Computed values

DFT (LDA) gives Mo2N [I41/amd] an atomic volume of 12 Å³ per atom. In the lab, it shows a volume of 11.76 Å³/atom (diffraction). DFT-HSE06 predicts that rhombohedral Ti$_3$La$_4$O$_{12}$ [R$\bar{3}$, No. 148] has an atomic volume of 12 Å³ per atom. In experiments on it, the volume is 12.33 Å³/atom (diffraction).